{"formula": "beta-silver telluride", "sg": "P2₁/c, No. 14", "case": "+4.5% (001) biaxial strain", "xc": "PET-OMat-S (machine-learned potential)", "E_strain [meV atom⁻¹]": 17.60, "average in-plane stress (tensile positive) [GPa]": 2.159}
{"formula": "graphite (C)", "sg": "P63/mmc", "case": "-2.4% biaxial strain in the (0001) plane", "experimental value": "unstrained C (graphite, P63/mmc): highest zone-centre phonon = 1588 cm⁻¹ (E2u intralayer mode, IR active, infrared reflectance)", "xc": "GFN1-xTB (tight binding)", "remark": "without LO-TO splitting", "top zone-centre optical mode [cm^-1]": 1663}
{"formula": "ordered Ni₂Si₀.₅Ge₀.₅", "sg": "P-6m2, No. 187", "xc": "revPBE", "remark": "doubtful: it includes the strain energy of another functional's geometry", "formation energy [eV atom⁻¹]": -0.3}
{"formula": "GaAl₂P₃", "sg": "Cm, No. 8", "case": "[001] axis strained by +4.5%, remaining dimensions unchanged", "xc": "PBE0@PBE", "theoretical direct gap E_g,dir [eV]": 3.047}
{"formula": "Zn₂FeSi", "sg": "Fm-3m, No. 225", "case": "lattice parameters set to Co₂FeSi values", "xc": "PBE", "magnetic moment [μB per atom]": 0.2}
{"formula": "Fe₈Cu₂Zn₃B₄", "sg": "Cmmm, No. 65", "xc": "PBE", "lattice parameter along the a axis [Å]": 8.229, "unit-cell parameter b [Å]": 15.63, "length of lattice vector c [Å]": 2.723}
{"formula": "CsCd4As3", "sg": "R-3m", "xc": "PET-OMAD-S (machine-learned potential)", "formation energy [eV atom⁻¹]": -0.2}
{"formula": "WSeTe", "sg": "P6₃mc, No. 186", "case": "-0.75% (0001) biaxial strain", "xc": "PBE+D3(BJ)", "lowest optical phonon frequency at Γ (imaginary shown as negative) [cm^-1]": 27.95}
{"formula": "Zr₂S₂SeTe", "case": "2D sheet", "xc": "PBE", "ionization potential (IP) [eV]": 5.6}
{"formula": "rhombohedral germanium selenide", "sg": "R3m, No. 160", "case": "+1% (0001) biaxial strain", "experimental value": "unstrained GeSe (R3m): c = 10.01 Å (powder XRD); unstrained GeSe (orthorhombic, Pnma): density = 5.52 g/cm³", "xc": "PBEsol", "lattice parameter along the a axis [Å]": 3.958, "length of lattice vector c [Å]": 9.708, "calculated density [g/cm^3]": 5.733, "⟨d_NN⟩ [Å]": 2.687, "shortest Ge nearest-neighbour distance [Å]": 2.687, "maximum first-shell bond length around germanium [Å]": 2.923}
{"formula": "SnGeSi₂O₈", "sg": "C2, No. 5", "case": "-3% (001) biaxial strain", "xc": "PBEsol", "theoretical band gap [eV]": 3.2}
{"formula": "NiHgF3", "sg": "Pm-3m", "case": "spins ferromagnetic", "xc": "SCAN", "density of states within about 0.4 eV of the Fermi energy [states/eV per atom]": 0.338, "spin polarization near the Fermi level [%]": -2.42, "maximum atom-resolved spin moment [μB]": 1.805}
{"formula": "BaSr₂Ge₃O₉", "sg": "P4/mmm, No. 123", "case": "ε_biax = +4.5% in the (110) plane, all other strains zero", "xc": "r2SCAN", "⟨d_NN⟩ [Å]": 2.126, "shortest Ba nearest-neighbour distance [Å]": 2.720, "maximum first-shell bond length around barium [Å]": 2.892}
{"formula": "ZrSSe", "case": "2D sheet", "xc": "LDA", "remark": "doubtful", "EA [eV]": 5.4}
{"formula": "TaNb₃As₂P₂", "sg": "Cm, No. 8", "case": "+1.5% (010) biaxial strain", "xc": "PBEsol", "lattice parameter along the a axis [Å]": 12.11, "unit-cell parameter b [Å]": 3.329, "length of lattice vector c [Å]": 6.856, "calculated density [g/cm^3]": 8.408, "⟨d_NN⟩ [Å]": 2.555, "shortest Nb nearest-neighbour distance [Å]": 2.535}
{"formula": "beta-Ge3N4", "sg": "P63/m", "case": "-1.2% biaxial strain in the (0001) plane", "xc": "SevenNet-0 (machine-learned potential)", "atomic volume [Å^3/atom]": 12}
{"formula": "GaInPSb", "sg": "R3m", "xc": "PBE", "lowest optical phonon frequency at Γ (imaginary shown as negative) [cm^-1]": 49.68}
{"formula": "Sb₂FeGaO₆", "sg": "R3, No. 146", "xc": "HSE06", "theoretical band gap [eV]": 2.8}
{"formula": "Cu2TlGaS4", "sg": "I-4", "xc": "PBEsol", "atomic volume [Å^3/atom]": 20}
{"formula": "TaMoC₂", "sg": "R-3m, No. 166", "case": "at a pressure of 6 GPa", "xc": "WC", "density of states within about 0.2 eV of the Fermi energy [states/eV per atom]": 0.437, "mean Fermi velocity ⟨v_F⟩ [10⁵ m/s]": 5.789}
{"formula": "tetragonal CsAuCl3 perovskite", "sg": "I4/mmm", "case": "+2.4% uniaxial strain along [001], other dimensions held", "xc": "PBEsol", "remark": "doubtful", "mean clamped-ion dielectric constant": 11.31, "long-wavelength index of refraction (isotropic average)": 3.363}
{"formula": "Cs2Sn2Cl3I3", "sg": "Pmmm", "xc": "HSE06@PBE", "remark": "doubtful: the step to a band edge, which was taken from another method's bands, may not hold here", "theoretical direct gap E_g,dir [eV]": 0.839}
{"formula": "MgZnO2", "sg": "P4/mmm", "experimental value": "MgZnO2 (alloy, P63mc): band gap = 4.5 eV (film)", "xc": "GW (G0W0@PBE)", "theoretical direct gap E_g,dir [eV]": 4.806}
{"formula": "MgHg₂ZnO₄", "sg": "Pmmm, No. 47", "case": "at a pressure of 4 GPa", "xc": "r2SCAN", "theoretical band gap [eV]": 0.0}
{"formula": "RuFe3C4", "sg": "R3", "xc": "AM05", "remark": "doubtful: the gap is so narrow that the bands may be inverted", "electron effective mass m* [m_e]": 1.30}
{"formula": "BaHfAu₄Al₄", "sg": "P4mm, No. 99", "xc": "PET-OMat-S (machine-learned potential)", "formation energy [eV atom⁻¹]": -0.5}
{"formula": "LaPbAlNbO₆", "sg": "F-43m, No. 216", "case": "-3% (001) biaxial strain", "xc": "PET-MAD-S 1.6 (machine-learned potential)", "atomic volume [Å^3/atom]": 12}
{"formula": "Cs2AgBiIBr5", "sg": "I4mm", "xc": "HSE06@PBE", "theoretical direct gap E_g,dir [eV]": 3.125}
{"formula": "MnCoPt₆", "sg": "P4/mmm, No. 123", "xc": "PET-OMat-S (machine-learned potential)", "lowest optical phonon frequency at Γ (imaginary shown as negative) [cm^-1]": 73.17}
{"formula": "Lu2Co12Ge7", "sg": "P-6", "xc": "PBE", "maximum atom-resolved spin moment [μB]": 0.560}
{"formula": "orthorhombic BaCl2", "sg": "Pnma", "xc": "TPSS", "theoretical band gap [eV]": 5.3}
{"formula": "In₂GaAlO₆", "sg": "P-6m2, No. 187", "case": "uniaxial strain ∥ [11-20]: -1.5%", "xc": "LDA", "lattice parameter along the a axis [Å]": 3.262, "length of lattice vector c [Å]": 11.91, "calculated density [g/cm^3]": 6.460, "⟨d_NN⟩ [Å]": 1.941, "shortest O nearest-neighbour distance [Å]": 1.860, "maximum first-shell bond length around oxygen [Å]": 2.166}